First-principles data

When zinc-blende HgSe (space group F-43m) (+2.4% biaxial strain in the (111) plane) is calculated with PBEsol+D3(BJ)-ATM, the mean atomic volume is 28.7 Å^3/atom. In the lab, unstrained HgSe (F-43m) shows a volume of 27.98 Å³/atom (diffraction).
When Na2LiAlH6 (space group No. 225) (-1% uniaxial strain along [110]) is calculated with DFT-PBEsol, the mean atomic volume is 9.6 Å^3/atom.
When TiPtSi (space group No. 62) (+0.8% biaxial strain in the (001) plane) is calculated with DFT-PBE, the mean atomic volume is 15.1 Å^3/atom.
When MoTaW2 (space group No. 123) is calculated with DFT (LDA), the mean atomic volume is 15.7 Å^3/atom.
When K2AuF4 (space group No. 12) (started as P2/c) is calculated with SevenNet-0 (machine-learned potential), the mean atomic volume is 18.6 Å^3/atom.
We ran vdW-DF-cx on HfTaMoC3 (space group C2/c) and found that its mean atomic volume is 11.2 Å^3/atom.
When TlPb (space group No. 166) is calculated with PET-OMat-S (machine-learned potential), the mean atomic volume is 31.6 Å^3/atom.
When α-CsCl (space group Pm-3m) is calculated with PBE+D3(BJ), the mean atomic volume is 35.3 Å^3/atom. When CsCl (Pm-3m) is measured, the volume is 35.04 Å³/atom (diffraction).